Simulation summary

compound & symmetry & case & method & remark & result & experimental value \\
\hline
monoclinic TaScS₄ & P2/m & - & rVV10 & - & softest optical mode frequency at q = 0 (negative if unstable) -123.5 1/cm & - \\
tetragonal PbLi₂MgS₄ & I4̄2m & - & DD-r2SCANH & - & theoretical energy gap 2.69 eV & - \\
tetragonal AlIr₆Zr & P4/mmm & uniaxial strain ∥ [001]: -2% & r2SCAN+SOC & - & near-Fermi-level density of states (DOS, window half-width ≈ 0.2 eV) 0.745 states/eV per atom; strain energy E_s 4.409 meV/atom; uniaxial stress (tension positive) -4.810 GPa & - \\
Mo2Au & I4/mmm & - & r2SCAN & - & theoretical energy gap 0.00 eV & - \\
tetragonal V₂NbHfN₄ & P4/mmm & - & PBEsol & - & near-Fermi-level density of states (DOS, window half-width ≈ 0.2 eV) 0.719 states/eV per atom; spin polarization ratio near the Fermi energy 21.25 %; highest spin magnetic moment among all atomic sites 0.521 μB & - \\
rhombohedral VGa₃O₇ & R3m & - & HSE06 & - & E_form -2.12 eV/atom & - \\
triclinic C₁₃H₁₂N₂O₂ & P1̄ & +0.8% (001) biaxial strain & rVV10 & doubtful & hole effective mass m_h* harmonically averaged over directions 4.282 m_0 & - \\
AuNi4Cu4In3 & P3m1 & at 3 GPa & LDA & - & near-Fermi-level density of states (DOS, window half-width ≈ 0.4 eV) 0.480 states/eV per atom & - \\
gamma-GaSe & R3m & at 1.5 GPa & HSE06+D3 & - & volume 23.7 Å³/atom & GaSe (P63/mmc) at ambient pressure: volume 24.24 Å³/atom (diffraction) \\
monoclinic CdZnCu₄Ge₂S₂Se₆ & Cm & under 3 GPa & HSE06 & - & theoretical direct band gap 1.212 eV & - \\
RuCo2AlC & P4/mmm & - & PBEsol+SOC & - & net spin moment 0.17 μB/atom & - \\
monoclinic Ag₂MgGeSe₄ & C2 & - & PBEsol & - & threshold energy for strong absorption (10 per micrometer) 1.498 eV; R(589 nm) 23.86 %; refractive index at a wavelength of 589 nm 2.463; extinction coefficient k at 589 nm 0.974; refractive index at a wavelength of 193 nm 1.864; extinction coefficient k at 193 nm 2.046 & - \\
hexagonal RhAuSe₂ & P6₃/mmc & shear strain of +6.75% between the [0001] and [112̄0] directions & HSE06 & - & avg. NN distance r_NN 2.436 Å; smallest first-neighbour distance of gold 2.425 Å; first-shell Au bond distance (max.) 2.425 Å & - \\
Ba3RhC3N3 & P63/m & +1.6% uniaxial strain along [11-20] & HSEsol & - & theoretical energy gap 0.97 eV & - \\
tetragonal SnCuNi₂ & P4/mmm & - & PBEsol+DMFT & - & largest paramagnetic-state d-shell local moment at long times 0.065 μB; largest instantaneous d-electron local moment 0.964 μB; quasiparticle mass enhancement 1.324 & - \\
rhombohedral Al₃CuRh₄ & R3̄m & - & SG4 & - & theoretical energy gap 0.00 eV & - \\
trigonal Sn₇In₂ & P3̄1m & biaxially strained by +1% in the (0001) plane, cell otherwise fixed & PBEsol & - & near-Fermi-level density of states (DOS, window half-width ≈ 0.2 eV) 0.450 states/eV per atom; average in-plane normal stress (+ tensile, − compressive) 1.192 GPa & - \\
tetragonal CoTaGe & P4₂22 & - & LDA & - & near-Fermi-level density of states (DOS, window half-width ≈ 0.4 eV) 0.583 states/eV per atom & - \\
cubic AlCo₂Nb & Fm3̄m & with the lattice vectors of NbIr₂Al & PBEsol & - & net spin moment 0.50 μB/atom & unstrained AlCo2Nb (Fm-3m): saturation moment per atom 0.3375 μB \\
ZnGeSe3 & R-3 & - & r2SCAN & - & E_form -0.32 eV/atom & - \\
rhombohedral lanthanum aluminum oxide & R3̄c & biaxially strained by +2% in the (101̄0) plane, cell otherwise fixed & HSE06 & - & theoretical direct band gap 5.476 eV; strain energy E_s 10.58 meV/atom; average in-plane normal stress (+ tensile, − compressive) 8.310 GPa & unstrained LaAlO3 (perovskite, R-3c): band gap 5.6 eV \\
cubic RhZrLiSi & F4̄3m & - & HSEsol & without LO-TO splitting & top zone-centre optical mode 439 1/cm & - \\
BaRuPF & P4/nmm & - & MS-PBEl & doubtful: it includes the strain energy of another functional's geometry & E_form -1.98 eV/atom & - \\
triclinic C₂₀H₁₀Br₈O₄ & P1̄ & - & SevenNet-l3i5+D3(BJ) (machine-learned potential) & doubtful: it relaxed to a cell whose proportions differ from the given one's by over 8% & volume 14.5 Å³/atom & - \\
tetragonal Al₂CuCo₂IrMn₂ & P4̄m2 & P4̄m2 ordering, 67% unlike pairs & PBEsol+DMFT & - & largest paramagnetic-state d-shell local moment at long times 3.365 μB; largest instantaneous d-electron local moment 3.559 μB & - \\
Na4Mn3ZnF12 & Im-3m & - & PBE+U & - & highest spin magnetic moment among all atomic sites 4.660 μB & - \\
LuAlB2O6 & R-3 & +1.6% biaxial strain in the (0001) plane & PBEsol & - & threshold energy for strong absorption (10 per micrometer) 6.080 eV; R(589 nm) 9.769 %; refractive index at a wavelength of 589 nm 1.909; extinction coefficient k at 589 nm 0.000; refractive index at a wavelength of 193 nm 2.578; extinction coefficient k at 193 nm 0.253 & - \\
tetragonal Ga₃Ni & P4₂/mnm & - & r2SCAN & - & near-Fermi-level density of states (DOS, window half-width ≈ 0.4 eV) 0.403 states/eV per atom & - \\
Bi2YS4Cl & C2/m & on the lattice of Bi2InS4Cl & PBEsol & - & B_0 64 GPa & - \\
orthorhombic InBiPb₂S₅ & Cmc2₁ & - & PET-OMat-S (machine-learned potential) & doubtful: it relaxed to a cell whose proportions differ from the given one's by over 8% & polycrystalline shear modulus in the Voigt-Reuss-Hill approximation 10.18 GPa; E_Hill 26.46 GPa; Poisson's ratio (Voigt–Reuss–Hill average) 0.300; longitudinal wave speed c_L in a polycrystal 2.384 km s⁻¹; polycrystalline transverse sound velocity 1.274 km s⁻¹; Debye temperature from elastic wave velocities 142.2 K & - \\
M-niobia & I4/mmm & under uniaxial strain of +2% in the [110] direction, other dimensions fixed & HSE06 & - & theoretical direct band gap 3.543 eV; strain energy E_s 5.025 meV/atom; uniaxial stress (tension positive) 5.338 GPa & unstrained Nb2O5 (orthorhombic, Pbam): band gap 3.5 eV \\
hexagonal TiW₄TaN₆ & P6̄m2 & - & HSE06 & - & theoretical energy gap 0.00 eV & - \\